Cu<sub>2</sub>CdSnSe<sub>2</sub>S<sub>2</sub> (space group #42) was studied in DFT (r2SCAN), where its bulk over shear modulus equals 2.79, its longitudinal sound speed equals 4.29 km/s, its transverse sound speed equals 2.11 km/s, its mean sound speed equals 2.37 km/s, its Debye temperature equals 249 K and its minimum lattice thermal conductivity equals 0.59 W/(m K).
Within DFT (r2SCAN), Ag<sub>3</sub>Zn<sub>5</sub> (space group #65) is found to have a shear modulus of 26.2 GPa, a Young's modulus of 72.6 GPa, a Poisson ratio of 0.38, a density of 8.91 g/cm³, a hydrostatic bulk modulus of 105 GPa and a universal anisotropy index of 14.
ruthenium diboride (space group #59) was studied in DFT (r2SCAN) (remark: metallic, and in good metals electrons carry most of the heat), where its electronic thermal conductivity by Wiedemann Franz at 300 K equals 26 W/(m K), its bulk over shear modulus equals 1.65, its longitudinal sound speed equals 8.43 km/s, its transverse sound speed equals 4.88 km/s, its mean sound speed equals 5.42 km/s, its Debye temperature equals 777 K and its minimum lattice thermal conductivity equals 2.3 W/(m K). Measurements on RuB2 (Pmmn) find a Debye temperature of 720 K (orthorhombic layered, puckered boron honeycomb, calorimetric, low-temperature heat capacity).
MgAu<sub>3</sub>Ga (space group #59) was studied in DFT (r2SCAN), where its wavelength (dip in reflectance) equals 700 nm and its reflectance (dip in reflectance) equals 67 %.
Within r2SCAN+rVV10, C<sub>24</sub>H<sub>38</sub>Si<sub>2</sub> (space group #2) is found to have an energy of formation of -0.13 eV per atom.
Tm3Co11B4 (space group P6/mmm) was studied in DFT (r2SCAN), where its electrons per atom (filled shells, Tm 5d) equals 2.3, its band centre from the Fermi level (filled shells, Tm 5d) equals -2.93 eV, its electrons per atom (filled shells, Co 3d) equals 7.8, its band centre from the Fermi level (filled shells, Co 3d) equals -2.51 eV, its electrons per atom (filled shells, B 2p) equals 2.7 and its band centre from the Fermi level (filled shells, B 2p) equals -4.15 eV.
CaLa2Zn9 (space group R-3m) was studied in DFT (r2SCAN), where its mean Bader charge (Ca) equals 1.37 e, its mean Bader charge (La) equals 1.14 e and its mean Bader charge (Zn) equals -0.41 e.
Within DFT (r2SCAN), MgCo6As2P2 (space group Amm2) is found to have a field gradient Vzz (Mg) of 0.38 ×10²¹ V/m², a field gradient's asymmetry (Mg) of 0.56, a quadrupole coupling size (Mg) of 1.83 MHz, a highest NQR line (Mg) of 0.521 MHz, a field gradient Vzz (P) of -3.52 ×10²¹ V/m² and a field gradient's asymmetry (P) of 0.57.